Calculated properties

## rhombohedral CdAl4P4Se (R3m), S atom occupying a Se lattice site (S_{Se}), 1 in 4
DFT (PBEsol) results
calculated max. energy gap near E_F: 1.471 eV
calculated HOMO-LUMO gap: 1.471 eV

## cinnabar-type HgO
HSE06 hybrid DFT results
calculated max. energy gap near E_F: 2.417 eV
calculated HOMO-LUMO gap: 2.417 eV
measured: HgO (Pnma): band gap 2.2 eV

## tetragonal CuHg2GaTe4 (I-42m), Ag atom occupying a Cu lattice site (Ag_{Cu}), 1 in 4
M06 results
calculated max. energy gap near E_F: 1.091 eV
calculated HOMO-LUMO gap: 1.091 eV

## trigonal Cd4Zn2Se3Te3 (P3m1), Bi atom occupying a Cd lattice site (Bi_{Cd}) (site 3 of 4), 1 in 12
HSE06 hybrid DFT results
calculated max. energy gap near E_F: 1.301 eV
calculated HOMO-LUMO gap: 0.000 eV

## orthorhombic CaSn2O3 (Pnma)
r2SCAN+D3(BJ) results
calculated max. energy gap near E_F: 1.734 eV
calculated HOMO-LUMO gap: 1.734 eV

## tetragonal Li4NpO5 (I4/m)
HSE06 hybrid DFT results
remark: doubtful
calculated max. energy gap near E_F: 3.884 eV

## SnGeSi2O8 (Pm), N substituting for O (site 2 of 8), 6.25% N
HSE06@PBE results
calculated max. energy gap near E_F: 2.752 eV
calculated HOMO-LUMO gap: 2.752 eV
cell spin magnetic moment: 1 Bohr magnetons
maximum atom-resolved spin moment: 0.293 Bohr magnetons

## CdSnP2 chalcopyrite, Sc atom occupying a Cd lattice site (Sc_{Cd}), 1 in 8
HSE06 hybrid DFT results
remark: doubtful: the moment doesn't fit the electron count, so bands are partly filled on this k-mesh
calculated max. energy gap near E_F: 1.235 eV
calculated HOMO-LUMO gap: 0.000 eV
cell spin magnetic moment: 0.750 Bohr magnetons
maximum atom-resolved spin moment: 0.270 Bohr magnetons
measured: undoped CdSnP2 (I-42d): band gap 1.2 eV

## monoclinic K3BP2 (C2/c)
HISS results
calculated max. energy gap near E_F: 2.595 eV
calculated HOMO-LUMO gap: 2.595 eV

## chalcopyrite CuInTe2, Ga atom occupying an In lattice site (Ga_{In}), 1 in 8
HSE06 hybrid DFT results
calculated max. energy gap near E_F: 1.081 eV
calculated HOMO-LUMO gap: 1.081 eV
measured: undoped CuInTe2 (I-42d): band gap 1.06 eV

## orthorhombic Zr3GeO8 (Fmm2)
HSE12 results
calculated max. energy gap near E_F: 6.272 eV
calculated HOMO-LUMO gap: 6.272 eV

## triclinic K2AsHF6 (P1)
HSE06 hybrid DFT results
calculated max. energy gap near E_F: 6.577 eV
calculated HOMO-LUMO gap: 6.577 eV

## HfSn3O8 (Cm)
evGW0@PBEsol results
calculated max. energy gap near E_F: 4.326 eV
calculated HOMO-LUMO gap: 4.326 eV

## monoclinic Zn8SeTe7 (Cm), neutral Te vacancy (V_{Te}) (site 4 of 5), 32-atom cell
evGW@r2SCAN results
calculated max. energy gap near E_F: 2.087 eV
calculated HOMO-LUMO gap: 2.087 eV

## GeSi11 (P31m), neutral Li interstitial, 36-atom cell
mBEEF results
calculated max. energy gap near E_F: 0.812 eV
calculated HOMO-LUMO gap: 0.000 eV

## triclinic GaAl7P4As4 (P1)
Hartree-Fock results
calculated max. energy gap near E_F: 7.439 eV
calculated HOMO-LUMO gap: 7.439 eV

## tetragonal HgFeC4N4S4 (I-4), B atom occupying a C lattice site (B_{C}), 12.5% B
r2SCAN+rVV10 results
calculated max. energy gap near E_F: 1.177 eV
calculated HOMO-LUMO gap: 0.079 eV

## coesite (SiO2) (C2/c), Li atom occupying a Si lattice site (Li_{Si}) (site 1 of 2), 1 in 8
GW (G0W0 from r2SCAN) results
calculated max. energy gap near E_F: 4.135 eV
calculated HOMO-LUMO gap: 2.363 eV
measured: undoped SiO2 (phase not stated): band gap 9.0 eV (300 K)

## tetragonal CdIn2O4 (I41/amd), Te atom occupying a Cd lattice site (Te_{Cd}), 1 in 4
HSE06 hybrid DFT results
calculated max. energy gap near E_F: 1.111 eV
calculated HOMO-LUMO gap: 0.699 eV
cell spin magnetic moment: 0.000 Bohr magnetons
maximum atom-resolved spin moment: 0.000 Bohr magnetons

## monoclinic Hf4S2Se5Te (Pm)
HISS results
calculated max. energy gap near E_F: 0.725 eV
calculated HOMO-LUMO gap: 0.725 eV

## HfSnS2Se2 (P3m1)
r2SCAN+D3(BJ) results
calculated max. energy gap near E_F: 0.828 eV
calculated HOMO-LUMO gap: 0.828 eV

## monoclinic ZnAu2F8 (P21/c), Cd atom occupying a Zn lattice site (Cd_{Zn}), 1 in 4
r2SCAN meta-GGA results
calculated max. energy gap near E_F: 2.364 eV
calculated HOMO-LUMO gap: 2.364 eV

## In4Al3As4Sb3 (Imm2), neutral Sb-on-As antisite (site 1 of 4), 28-atom cell
HSE12s results
calculated max. energy gap near E_F: 0.852 eV
calculated HOMO-LUMO gap: 0.852 eV

## ilmenite-type ZnTiO3 (R-3), V substituting for Zn, 7.14% V
r2SCAN meta-GGA results
calculated max. energy gap near E_F: 2.686 eV
calculated HOMO-LUMO gap: 0.734 eV
measured: undoped ZnTiO3 (R-3): band gap 3.06 eV

## rutile SnO2 (P42/mnm), Pd atom occupying a Sn lattice site (Pd_{Sn}), 6.25% Pd
DFT (PBEsol) results
calculated max. energy gap near E_F: 1.031 eV
calculated HOMO-LUMO gap: 1.031 eV
measured: undoped SnO2 (P42/mnm): band gap 3.6 eV (300 K, optical)

## rhombohedral MgZnIn4O8 (R3m), neutral O vacancy (V_{O}) (next to 3 In and 1 Zn), 28-atom cell
HSE06 hybrid DFT results
calculated max. energy gap near E_F: 0.957 eV
calculated HOMO-LUMO gap: 0.957 eV

## α-Cu3V2O8, Re atom occupying a vanadium lattice site (Re_{V}), 1 in 4
HISS results
remark: doubtful
calculated max. energy gap near E_F: 0.849 eV
measured: undoped Cu3V2O8 (P-1): band gap 2.18 eV (powder, diffuse reflectance)

## RbHgBiBr6 (P312), neutral Ar interstitial, 27-atom cell
SCAN+rVV10 results
calculated max. energy gap near E_F: 2.659 eV
calculated HOMO-LUMO gap: 2.659 eV

## triclinic Ag3Cu3P2S8 (P1), Hg atom occupying a Cu lattice site (Hg_{Cu}) (site 2 of 3), 1 in 6
DD-r2SCANH results
calculated max. energy gap near E_F: 0.849 eV
calculated HOMO-LUMO gap: 0.687 eV
cell spin magnetic moment: 1 Bohr magnetons
maximum atom-resolved spin moment: 0.238 Bohr magnetons
measured: undoped Ag1.5Cu1.5PS4 (alloy, Pmn21): band gap 2.37 eV (diffuse reflectance)

## orthorhombic In3Ga2Al3As8 (P222), Mg atom occupying an In lattice site (Mg_{In}) (site 2 of 3), 1 in 6
r2SCAN+D3(BJ) results
calculated max. energy gap near E_F: 1.181 eV
calculated HOMO-LUMO gap: 0.000 eV

## orthorhombic YVO4 (Cmcm), Pb atom occupying an Y lattice site (Pb_{Y}), 1 in 6
HSEsol results
calculated max. energy gap near E_F: 2.250 eV
calculated HOMO-LUMO gap: 1.011 eV
cell spin magnetic moment: 1 Bohr magnetons
maximum atom-resolved spin moment: 0.224 Bohr magnetons
measured: undoped YVO4 (I41/amd): optical gap 4.0 eV (absorption edge, approximate)

## orthorhombic SrHfO3 (Cmcm)
HSE06 hybrid DFT results
calculated max. energy gap near E_F: 5.520 eV
calculated HOMO-LUMO gap: 5.520 eV
measured: SrHfO3 (cubic perovskite, Pm-3m): band gap 6.1 eV